Calculated properties

We ran DFT (r2SCAN) on ZrTi$_2$N (Cmmm, #65) (remark: without LO-TO splitting) and found that its highest phonon wavenumber at q = 0 (without LO–TO splitting) is 628 cm^-1.

When ordered Sc$_{0.2}$In$_{0.4}$Ga$_{0.4}$N (Imm2, #44) is calculated with DFT (PBEsol) (remark: without LO-TO splitting), the highest phonon wavenumber at q = 0 (without LO–TO splitting) is 662 cm^-1.

We ran DFT (PBEsol) on BaIn$_6$Sn$_2$ (P4/mmm, #123) (remark: without LO-TO splitting) and found that its highest phonon wavenumber at q = 0 (without LO–TO splitting) is 145 cm^-1.

When ordered Ti$_{0.5}$Hf$_{0.5}$Mn$_2$ (P$\bar{3}$m1, #164) is calculated with SevenNet-0 (machine-learned potential) (remark: without LO-TO splitting), the highest phonon wavenumber at q = 0 (without LO–TO splitting) is 265 cm^-1.

When LiGeBiTe$_3$ (P3m1, #156) is calculated with GAM (remark: without LO-TO splitting), the highest phonon wavenumber at q = 0 (without LO–TO splitting) is 199 cm^-1.

When ordered Al$_{0.5}$Ga$_{0.5}$N (P3m1, #156) (+2.4% uniaxial deformation along [0001]) is calculated with DFT (PBEsol) (remark: without LO-TO splitting), the highest phonon wavenumber at q = 0 (without LO–TO splitting) is 676 cm^-1.

When ReW$_3$Se$_7$Te (P3m1, #156) is calculated with rVV10 (remark: without LO-TO splitting), the highest phonon wavenumber at q = 0 (without LO–TO splitting) is 288 cm^-1.

We ran PET-MAD-S 1.6+D3(BJ) (machine-learned potential) on Cs$_3$MoO$_3$Br$_3$ (R3, #146) (remark: without LO-TO splitting) and found that its highest phonon wavenumber at q = 0 (without LO–TO splitting) is 913 cm^-1.

When In$_3$P$_2$Sb (P31m, #157) is calculated with PET-OMAD-S (machine-learned potential) (remark: without LO-TO splitting), the highest phonon wavenumber at q = 0 (without LO–TO splitting) is 322 cm^-1. In experiments on In3P2Sb (alloy, F-43m), the highest zone-centre phonon is 295 cm⁻¹ (film, room-temperature Raman scattering).

We ran MACE-MPA-0 (machine-learned potential) on ScMn$_2$Ga$_4$ (I4/mmm, #139) (remark: without LO-TO splitting) and found that its highest phonon wavenumber at q = 0 (without LO–TO splitting) is 277 cm^-1.

When Ba$_5$Ga$_6$ (P$\bar{6}$m2, #187) is calculated with hybrid DFT (HSE06) (remark: without LO-TO splitting), the highest phonon wavenumber at q = 0 (without LO–TO splitting) is 196 cm^-1.

We ran SevenNet-l3i5 (machine-learned potential) on Sc4InSeS2 (P2/m) (remark: without LO-TO splitting) and found that its highest phonon wavenumber at q = 0 (without LO–TO splitting) is 353 cm^-1.

When ordered Hf$_{0.5}$Zr$_{0.5}$Co$_2$ (P$\bar{3}$m1, #164) is calculated with DFT (PBEsol) (remark: without LO-TO splitting), the highest phonon wavenumber at q = 0 (without LO–TO splitting) is 313 cm^-1.

We ran PET-OMat-S (machine-learned potential) on Ru$_8$Sn (I4/mmm, #139) (remark: without LO-TO splitting) and found that its highest phonon wavenumber at q = 0 (without LO–TO splitting) is 236 cm^-1.

When FeAu$_2$Ag$_6$ (C2/m, #12) is calculated with MACE-MPA-0 (machine-learned potential) (remark: without LO-TO splitting), the highest phonon wavenumber at q = 0 (without LO–TO splitting) is 145 cm^-1.

We ran DFT (r2SCAN) on Ag$_2$CuAl (P4/mmm, #123) (remark: without LO-TO splitting) and found that its highest phonon wavenumber at q = 0 (without LO–TO splitting) is 252 cm^-1.

We ran DFT (PBEsol) on Nb$_3$WAl$_2$B$_2$ (P3m1, #156) (remark: without LO-TO splitting) and found that its highest phonon wavenumber at q = 0 (without LO–TO splitting) is 706 cm^-1.

We ran hybrid DFT (HSE06) on ordered Pb$_2$HgSe$_{2.5}$Te$_{0.5}$ (P$\bar{3}$m1, #164) (remark: without LO-TO splitting) and found that its highest phonon wavenumber at q = 0 (without LO–TO splitting) is 152 cm^-1.

When FeGaAl (I4mm, #107) is calculated with PET-OMat-S (machine-learned potential) (remark: without LO-TO splitting), the highest phonon wavenumber at q = 0 (without LO–TO splitting) is 358 cm^-1.

When Fe5Co2Ni (I4/mmm) is calculated with EAM (force field) (remark: without LO-TO splitting), the highest phonon wavenumber at q = 0 (without LO–TO splitting) is 321 cm^-1.

We ran MACE-MPA-0+D3(BJ) (machine-learned potential) on LiZnInSe$_3$ (Cm, #8) (remark: without LO-TO splitting) and found that its highest phonon wavenumber at q = 0 (without LO–TO splitting) is 416 cm^-1.

When NaZnP (P$\bar{6}$m2, #187) is calculated with PET-MAD-S 1.6 (machine-learned potential) (remark: without LO-TO splitting), the highest phonon wavenumber at q = 0 (without LO–TO splitting) is 345 cm^-1.

We ran SevenNet-l3i5 (machine-learned potential) on CuCoAl$_2$ (P4/mmm, #123) (remark: without LO-TO splitting) and found that its highest phonon wavenumber at q = 0 (without LO–TO splitting) is 313 cm^-1.

When ordered Hf$_{1.5}$Zr$_{0.5}$C (Pm, #6) is calculated with SevenNet-l3i5 (machine-learned potential) (remark: without LO-TO splitting), the highest phonon wavenumber at q = 0 (without LO–TO splitting) is 616 cm^-1.